formula & symmetry & system & functional & electron-phonon coupling constant λ & measured \\
\hline
Ca$_4$Ta$_3$NbN$_8$ & No. 166 & - & linear response in r2SCAN & 1.41 & - \\
Zr$_2$Mo$_2$C$_3$ & No. 12 & spin-orbit: if heavy & linear response in r2SCAN & 0.50 & - \\
Zr6ON2 & Pnnm & - & linear response in PBEsol & 0.56 & - \\
β″-MgAl$_3$ & - & - & linear response in r2SCAN & 0.39 & - \\
ScAsS & P3m1 & spin-orbit: if heavy & linear response in r2SCAN & 0.46 & - \\
A7 P & R-3m & - & linear response in r2SCAN & 0.47 & - \\
Sc5O4 & P-3m1 & - & linear response in r2SCAN & 0.84 & - \\
NbC & No. 194 & - & linear response in r2SCAN & 0.79 & NbC (rocksalt, Fm-3m): electron–phonon coupling constant 0.848 (single crystal, by McMillan's formula, resistivity and susceptibility with McMillan equation) \\
NbTcSi & No. 189 & spin-orbit: if heavy & linear response in r2SCAN & 0.96 & - \\
Ti$_5$C$_4$H & No. 12 & - & linear response in r2SCAN & 0.26 & - \\
Zr6NbN8 & Fm-3m & - & linear response in r2SCAN & 0.81 & - \\
Sc$_3$O$_2$S$_2$ & No. 166 & - & linear response in PBEsol & 0.95 & - \\
Nb$_4$C$_3$N & No. 166 & - & linear response in PBEsol & 1.07 & - \\
LiAl$_7$ & No. 123 & - & linear response in r2SCAN & 0.42 & - \\
YZr$_2$N$_3$ & No. 129 & spin-orbit: if heavy & linear response in r2SCAN & 0.82 & - \\
NiAl$_2$ & No. 225 & - & linear response in r2SCAN & 0.33 & - \\
YIn$_4$O$_6$ & No. 139 & spin-orbit: if heavy & linear response in r2SCAN & 0.36 & - \\
SnSbSe$_3$ & No. 160 & - & linear response in PBEsol & 1.04 & - \\
Y$_3$C$_2$ & No. 164 & - & linear response in r2SCAN & 0.17 & - \\
B1 VC & - & spin-orbit: if heavy & linear response in r2SCAN & 0.98 & - \\
ScTc$_2$ & No. 227 & - & linear response in r2SCAN & 1.22 & - \\
CoNiP$_6$ & No. 12 & spin-orbit: if heavy & linear response in r2SCAN & 0.49 & - \\
Ti$_2$Nb$_2$C$_3$Cl$_2$ & No. 160 & - & linear response in r2SCAN & 0.43 & - \\
Sc$_4$GeS$_3$ & No. 166 & spin-orbit: if heavy & linear response in r2SCAN & 0.51 & - \\